Mg3Pt2Au [P4/mmm] | PET-OMat-S (machine-learned potential) | cell volume per atom 16.5 Å^3/atom
monoclinic Au$_{2}$ZnSiS$_{2}$Se$_{2}$ [C2] | PBEsol | bulk elastic modulus 54 GPa
WPd3 [I4/mmm], at 2.5 GPa | EAM (force field) | cell volume per atom 15.5 Å^3/atom
monoclinic KTlAg$_{4}$Nb$_{2}$S$_{8}$ [Pm] | r2SCAN (remark: doubtful: it relaxed to a cell whose proportions differ from the given one's by over 8%; without LO-TO splitting) | maximum zone-center phonon frequency (no LO-TO splitting) 444 1/cm
orthorhombic WRu$_{3}$O$_{8}$ [Immm] | vdW-DF | computed band-gap energy 0.00 eV
rhombohedral H$_{6}$O$_{2}$ICl [R3m], under biaxial strain of -3% in the (0001) plane, other dimensions fixed | r²SCAN+D3(BJ) | lowest zone-center optical phonon frequency (negative if imaginary) 83.19 1/cm
orthorhombic NbZrTa$_{2}$N$_{4}$ [Pmm2], at the lattice parameters of HfZrTa$_{2}$N$_{4}$ | r2SCAN | e-ph coupling constant 0.434 | electronic mean free path at T = 300 K 5.266 nm
SrIr3B2 [P6/mmm] | PBEsol | bulk elastic modulus 237 GPa
trigonal VInSbF$_{6}$ [P3], ε$_{biax}$ = -1% in the (0001) plane | HSE06 | highest spin moment of any atom 2.694 Bohr magnetons
rhombohedral BaAlGaB$_{2}$O$_{7}$ [R3] | PBEsol (remark: doubtful) | harmonic average of the effective mass of holes over crystal directions 5.646 m₀
AcOH [R-3m] | HSE06 | computed smallest valence-to-conduction band gap at the same k-point 4.861 eV
orthorhombic CaYGaSi [Amm2] | r2SCAN | ρ 3.978 g/cc | avg. NN distance r$_{NN}$ 2.795 Å | a 3.995 Å | b-axis length 4.397 Å | lattice parameter c 10.78 Å | average of the 7 shortest interatomic distances from the Y site 3.086 Å
Ce2O2Te [P-3m1] | MACE-MPA-0 (machine-learned potential) | bulk elastic modulus 78 GPa
Rb2PtS2 [Immm] | PBEsol | cell volume per atom 25.6 Å^3/atom [lab value: volume = 26.33 Å³/atom (diffraction)]
Cs2Rb2BeAsP [R3m], +2.25% biaxial strain in the (0001) plane | PET-OMat-S (machine-learned potential) | strain energy 3.538 meV per atom | average in-plane stress (tensile positive) 0.590 GPa
chalcopyrite CuInSe$_{2}$ | LDA (remark: doubtful: it includes the strain energy of another functional's geometry) | formation energy -0.40 eV/atom [lab value: formation enthalpy = -200 kJ/mol]
rhombohedral Li$_{4}$NCl [R$\bar{3}$m], ε$_{biax}$ = +1% in the (0001) plane | LDA | effective mass of electrons 0.42 m₀
CaPbSSe [R3m] | PBEsol | bulk elastic modulus 56 GPa
hexagonal BaZnOTe [P6$_{3}$mc] | PBEsol | computed band-gap energy 2.01 eV
tetragonal SrGaBS$_{4}$ [P4/nbm] | r2SCAN (remark: doubtful) | effective mass of electrons 0.49 m₀
orthorhombic ordered Sn$_{0.5}$Ge$_{0.5}$O$_{2}$ [Pmmm] | HISS | computed band-gap energy 4.29 eV
NiAs-type BaO, ε$_{biax}$ = +1% in the (10$\bar{1}$0) plane | PBEsol (remark: without LO-TO splitting) | maximum zone-center phonon frequency (no LO-TO splitting) 421 1/cm [lab value: unstrained BaO (Fm-3m): highest zone-centre phonon = 146 cm⁻¹ (infrared TO mode)]
BeZn4S5 [I-4m2] | r2SCAN | cell volume per atom 18.5 Å^3/atom
orthorhombic SrHfO$_{3}$ [Imma] | r²SCAN+D3(BJ)-ATM | cell volume per atom 13.6 Å^3/atom